First-principles data

Calculations on Rh3Ni (P-6m2) with PBEsol (remark: not the ground state; doubtful) yield a ΔEf of 0.1 eV/atom.

With r2SCAN, we obtain for Cs2SnGeF2Br4 (Pm) a ΔEf of -1.8 eV/atom.

Calculations on BaGa2Si2 (P-3m1) (cell parameters taken from BaAl2Si2) with HISS+SOC yield a DOS near EF (about ±0.2 eV) of 0.089 states/eV per atom.

Calculations on CrFe2Pd2 (Fmmm) with PBEsol (remark: doubtful) yield a DOS near EF (about ±0.4 eV) of 1.122 states/eV per atom, a near-EF spin polarization of -11.68 %, a largest normal-mode wavenumber at the simulation cell's Brillouin-zone center of 285.9 1/cm and a highest spin moment of any atom of 2.145 μ_B.

Calculations on InGaS2 (Pmn21) with PBEsol yield an atomic volume of 21 Å³ per atom.

With HSE06, we obtain for In3Ga3P5As (P3m1) a calculated band gap of 1.1 eV.

Calculations on HfTaB4 (P6/mmm) (cell parameters taken from HfZrB4) with PBEsol yield a ρλ product along [001] of 9.947 10⁻¹⁶ Ω m².

With PBEsol, we obtain for wurtzite-derived BeSiN2 (at 10 GPa) an atomic volume of 8 Å³ per atom. As measured, BeSiN2 (Pna21) at ambient pressure has a volume of 8.36 Å³/atom (diffraction).

Calculations on Zr3SSe3Te2 (P3m1) with rVV10 yield a compression modulus of 33 GPa.

Calculations on Sc2YAlN4 (P3m1) with r2SCAN yield a calculated density of 3.902 g/cc, a nearest-neighbor distance averaged over all atoms of 2.057 Å, a cell parameter a of 3.631 Å, a unit-cell edge length c of 9.759 Å and a mean distance d_avg of the 4 nearest atoms from the Y site of 2.215 Å.

Calculations on Cs2SnCl2I2 (I4/mmm) (biaxially strained by +1.6% in the (100) plane) with PBEsol (remark: without LO-TO splitting) yield a highest optical phonon frequency at Γ of 112 1/cm.

With r2SCAN-L, we obtain for GaTlF6 (R-3) a calculated minimum vertical band gap of 3.165 eV.

Calculations on BaAuCuZn (R3m) with r2SCAN+SOC yield a DOS near EF (about ±0.2 eV) of 0.496 states/eV per atom and a mean magnitude of the group velocity on the Fermi surface of 5.830 10⁵ m/s.

Calculations on BaCaAu2 (P4/mmm) with HSE06 yield a ΔEf of -0.7 eV/atom.

Calculations on MoAu6Zn (P4/mmm) with r2SCAN yield a magnetic moment of 0.5 Bohr magnetons per atom.

With PBEsol+D3, we obtain for K4AuI2Cl (P2/m) (remark: doubtful) an electron effective mass of 0.66 m_e.

Calculations on MgCdZn2S4 (I-42m) ([110] axis strained by +1.5%, remaining dimensions unchanged) with HSE06 yield a calculated band gap of 3.1 eV.

Calculations on CuSiAsS (R3m) with PBEsol+D3 (remark: doubtful: it includes the strain energy of another functional's geometry) yield a ΔEf of -0.3 eV/atom.

Calculations on Ti4Pt4In2BiSb (I-4) with HSE06 yield a largest normal-mode wavenumber at the simulation cell's Brillouin-zone center of 264.6 1/cm and an energy of mixing ΔE_mix (reference states: Ti2Pt2InSb and Ti2Pt2InBi, both in space group I-42d) of 0.721 meV/atom.

Calculations on SrPd4O8 (R-3m) with PBEsol (remark: without LO-TO splitting) yield a highest optical phonon frequency at Γ of 544 1/cm.

With rVV10, we obtain for Ag2HgSnS2Se2 (Fmm2) (biaxially strained by +2.4% in the (001) plane) a strain energy of 3.132 meV/atom and a mean in-plane normal stress in the tension-positive convention of 0.753 GPa.

Calculations on Ag2Zn2AlGaTe6 (P1) (at 3 GPa) with r2SCAN yield a minimum optical phonon frequency ω_min at the Γ point (imaginary modes negative) of 27.59 1/cm.

With LDA, we obtain for CuC2NH2Br (P-1) (remark: doubtful: it includes the strain energy of another functional's geometry) a ΔEf of -0.2 eV/atom.

Calculations on HfTaZn2 (P4/mmm) with OFR2 yield an atomic volume of 16 Å³ per atom.